When MnPdNi4 (F-43m) is calculated with GGA-PBEsol, the lattice constant a is 6.548 Å, the density is 9.370 g/cm³ and the mean distance to the nearest neighbour is 2.447 Å. We ran PBEsol+SOC on VCrC (P3m1) and found that its calculated band gap is 0.0 eV. When Os2B3 (P6_3/mmc) is calculated with LDA, the volume is 9 Å³/atom. We ran GGA-PBEsol on AlB2-type hafnium diboride and found that its phonon-limited resistivity at 300 K is 5 μΩ cm. In the lab, HfB2 (P6/mmm) shows a resistivity of 8.8 μΩ cm (293 K). We ran GGA-PBEsol on Na2PbI4 (Cmmm) (+1.2% biaxial strain in the (001) plane) and found that its static permittivity is 10. When Mg2Sc6CO (Fm-3m) is calculated with LDA, the density of states within about 0.2 eV of the Fermi level is 1.175 states/eV per atom. We ran r²SCAN on Pt3Ir3GeSi2 (P-62m) and found that its density of states within about 0.2 eV of the Fermi level is 0.619 states/eV per atom. We ran TM on Ba2SeTe (P4/mmm) and found that its volume is 39 Å³/atom. We ran r²SCAN on K2CdSnS4 (I-42m) (at 1.5 GPa) and found that its change in volume is -4.981 %. We ran r²SCAN on SrHfIrAl (F-43m) and found that its onset of strong absorption (10 per μm) is 1.536 eV, its reflectance at 589 nm is 59.62 %, its refractive index at 589 nm is 5.363, its extinction coefficient at 589 nm is 3.555, its refractive index at 193 nm is 1.521 and its extinction coefficient at 193 nm is 2.277. We ran r2SCAN+rVV10 on Na2Ag2TiSe4 (C222) and found that its energy of formation is -0.9 eV/atom. We ran GGA-PBEsol on MgZn4S3Te2 (I-4m2) and found that its lowest optical phonon at the zone centre (negative if imaginary) is 33.50 cm⁻¹. We ran GGA-PBEsol on HfSn2GeO8 (P2/m) and found that its volume is 12 Å³/atom. When L12 FePt3 (Pm-3m) (-1.5% strain applied along the [110] axis) is calculated with MACE-MPA-0 (machine-learned potential) (remark: not the ground state), the energy relative to the unstrained cell is 3.171 meV/atom and the uniaxial stress, positive in tension is -4.688 GPa. When In2Ga2BAs5 (I-4m2) (+1.5% strain applied along the [110] axis) is calculated with GAM, the calculated band gap is 0.0 eV. We ran LDA on Ge2O3 (R-3) and found that its volume is 13 Å³/atom. When zinc-blende GaAs (F-43m) (-1% biaxial strain in the (110) plane) is calculated with PBEsol+D3, the volume is 22 Å³/atom. Measurements on unstrained GaAs (F-43m) find a volume of 22.59 Å³/atom (diffraction). When Ti5In (P2/m) is calculated with r²SCAN, the density of states within about 0.4 eV of the Fermi level is 1.223 states/eV per atom. When BaCa3Zn2 (P4mm) is calculated with GGA-PBEsol, the energy of formation is -0.1 eV/atom. When TlNaCdSnS4 (I-4) is calculated with GGA-PBEsol, the elastic Debye temperature is 150.9 K. When Ca2MgGa3 (R-3m) is calculated with GGA-PBEsol, the energy of formation is -0.4 eV/atom. When In2PSb (I-42d) is calculated with PBE0+SOC, the volume is 30 Å³/atom. When VTl2F4 (I4/mmm) is calculated with HISS, the volume is 17 Å³/atom. When vanadyl arsenate (P4/nmm) is calculated with HSE06+D3, the calculated smallest direct gap is 3.761 eV.